First-principles data

Task: estimate the r2SCAN meta-GGA result for TiNbAs (#129).
Answer: volume 16.8 Å³ per atom

Q: What does HSE06 hybrid DFT give for Rh₅Zn (#65)?
A: The density of states within about 0.2 eV of the Fermi level is 0.845 states/eV per atom.

Task: estimate the r2SCAN+rVV10 result for Ta₂W₂S₇Se (#156).
Answer: formation energy -0.91 eV per atom

Q: What does BLYP+SOC give for MgNb₂Rh₃ (#123)?
A: The density of states within about 0.2 eV of the Fermi level is 0.875 states/eV per atom.

Q: What does r2SCAN+D3(BJ) give for TaVCSe₂ (#156) (constrained to the TaNbCSe₂ lattice) (remark: without LO-TO splitting)?
A: The highest zone-center phonon is 534 cm⁻¹.

Q: What does rMS-RPBEl give for Sc₂Pt₄ZnCd (#65)?
A: The volume is 16.3 Å³ per atom.

Task: estimate the r2SCAN meta-GGA result for LuAlNb₂O₈ (#8) (constrained to the LuGaNb₂O₈ lattice).
Answer: mean distance to the nearest neighbour 1.919 Å and mean distance from the Al site to its 6 nearest neighbours 1.996 Å

Q: What does HSE06 hybrid DFT give for Ag2Zn2TeO6 (C2/m) (at 16 GPa)?
A: The calculated smallest direct gap is 1.984 eV.

Q: What does GGA-PBEsol give for BaMgSn₂Te₄ (#10)?
A: The formation energy is -0.70 eV per atom.

Measurements on Se (trigonal, P3121) at ambient pressure find a highest zone-centre phonon of 233 cm⁻¹ (vibrational spectroscopy).
Task: estimate the PET-MAD-S 1.6+D3(BJ) (machine-learned potential) result for rhombohedral selenium (#148) (at a pressure of 6 GPa) (remark: without LO-TO splitting).
Answer: highest zone-center phonon 232 cm⁻¹

Q: What does rev-vdW-DF2 give for YZr₂Pt₂Rh (#107) (remark: doubtful: it includes the strain energy of another functional's geometry)?
A: The energy of mixing from YZr2Rh3 and YZr2Pt3 in the P4/mmm structure is -0.260 meV/atom.

Task: estimate the DFT-LDA result for CaLaAsSe (R3m).
Answer: calculated band gap 0.59 eV

Task: estimate the AM05 result for Hg₄As₅P₃ (#1).
Answer: energy of mixing from HgP2 and HgAs2 in the Pna21 structure 24.98 meV/atom

Q: What does GGA-PBEsol give for GeSi₄C₄Sn (#82)?
A: The lowest optical phonon at the zone centre (negative if imaginary) is 170.8 cm⁻¹.

Task: estimate the HSE06 hybrid DFT result for Cd₃In₂GaP₃Se₃ (#8) (at a pressure of 3 GPa).
Answer: volume 25.0 Å³ per atom

Task: estimate the HSE06 hybrid DFT result for Pb2GeSiS8 (C2/m).
Answer: formation energy 0.03 eV per atom